Computed values

TaNi2In (Fm-3m) was studied in r2SCAN, where its ΔHf equals -0.19 eV atom⁻¹.
Within r2SCAN, W2Ru3Ir3 (P-6m2) is found to have a ΔHf of -0.29 eV atom⁻¹.
Within WC, GaAlIn2Te4 (P1) (remark: doubtful: it includes the strain energy of another functional's geometry) is found to have a ΔHf of -0.28 eV atom⁻¹.
IrRu2W (Ama2) was studied in r2SCAN+SOC, where its ΔHf equals -0.22 eV atom⁻¹.
AlAsSiSe (P3m1) was studied in optB88-vdW, where its ΔHf equals -0.46 eV atom⁻¹.
Within r2SCAN+SOC, GaLaAsF (P4/nmm) (remark: doubtful: it includes the strain energy of another functional's geometry) is found to have a ΔHf of -1.90 eV atom⁻¹.
Ta3Ga2 (P4/mbm) was studied in r2SCAN (remark: doubtful: it includes the strain energy of another functional's geometry), where its ΔHf equals -0.36 eV atom⁻¹.
Within PET-OMat-S (machine-learned potential), Ti3Si (Cmcm) is found to have a ΔHf of -0.48 eV atom⁻¹.
Within PBEsol, NiScLiGe (F-43m) is found to have a ΔHf of -0.67 eV atom⁻¹.
Experimentally, PtGe (Pnma) has a formation enthalpy of -90.79 kJ/mol (direct synthesis calorimetry). Within PBEsol, PtGe (P4/nmm) is found to have a ΔHf of -0.43 eV atom⁻¹.
ZnK2MgF6 (Fm-3m) was studied in HSE06 (remark: doubtful: it includes the strain energy of another functional's geometry), where its ΔHf equals -3.07 eV atom⁻¹.
Within r2SCAN+D3(BJ), Rb3Br2Cl (Cmcm) (remark: doubtful: it includes the strain energy of another functional's geometry) is found to have a ΔHf of -2.17 eV atom⁻¹.
AlB3P2Sb2 (Cmm2) was studied in PBEsol, where its ΔHf equals 0.20 eV atom⁻¹.
GaCdZr6 (Pm-3) was studied in SevenNet-l3i5 (machine-learned potential), where its ΔHf equals -0.19 eV atom⁻¹.
Within LDA, Pt2GeSi (Cm) (remark: doubtful: it relaxed to a cell whose proportions differ from the given one's by over 8%) is found to have a ΔHf of -0.44 eV atom⁻¹.
Within PET-OMAD-S (machine-learned potential), Al2S2Te (I41md) is found to have a ΔHf of -0.85 eV atom⁻¹.